- YInSc2N4 (Cmmm): r2SCAN V/N 13 Å³ per atom
- Hf2Si (I4/mcm), +1% uniaxial strain along [110]: r2SCAN+SOC V/N 19 Å³ per atom
- Ca5SrO6 (C2/m), -1.5% equibiaxial strain in (001): r2SCAN V/N 14 Å³ per atom
- Al2InScN4 (P-4m2), +1.2% equibiaxial strain in (100): PBEsol V/N 13 Å³ per atom
- Sr2Nb2O7 (Cmc21): PBEsol V/N 14 Å³ per atom [expt.: volume 13.58 Å³/atom (diffraction)]
- Ga3N2Sb (Cm): r2SCAN V/N 16 Å³ per atom
- HfTiSe2Te2 (P3m1): rVV10 V/N 27 Å³ per atom
- FeCr3Mo2 (R-3m): MS-B86bl V/N 12 Å³ per atom
- ZnBeTe2 (R3m): LDA V/N 24 Å³ per atom
- Cs5AuI4 (I4/mmm): r2SCAN+D3(BJ)-ATM V/N 56 Å³ per atom
- Al4Mo2Y (I4/mmm): PBEsol V/N 17 Å³ per atom
- Hg4SiGe3Te4 (P3m1): rVV10 V/N 30 Å³ per atom
- AlGaP2 (R-3m): GFN1-xTB (tight binding) V/N 23 Å³ per atom
- Zn2BaGe2 (I4/mmm): mBEEF V/N 22 Å³ per atom
- LaZnAsN (R3m): MACE-MPA-0 (machine-learned potential) (remark: doubtful: it relaxed to a cell whose proportions differ from the given one's by over 8%) V/N 21 Å³ per atom
- Cd2Rb2F4BrCl (I4mm), under 0.5 GPa pressure: PBEsol V/N 23 Å³ per atom
- Ga3AlP2As2 (R3m), +2% biaxial strain in the (11-20) plane: GFN1-xTB (tight binding) V/N 23 Å³ per atom
- CuGaC4P3N (R3m): r2SCAN+D3(BJ)-ATM V/N 25 Å³ per atom
- CsCl-type ZnRh: r2SCAN V/N 13 Å³ per atom
- Zn2Nb3 (I4/mmm): MACE-MPA-0 (machine-learned potential) V/N 17 Å³ per atom
- InGa3PSb3 (P3m1), +2% uniaxial strain along [0001]: HSE12+SOC V/N 28 Å³ per atom
- InHfSc2 (P4/mmm): PBEsol V/N 22 Å³ per atom
- Ga2AlCo4Ge (Pmmm): PBEsol V/N 11 Å³ per atom
- Cu2Ta (I4/mmm): r2SCAN+SOC V/N 14 Å³ per atom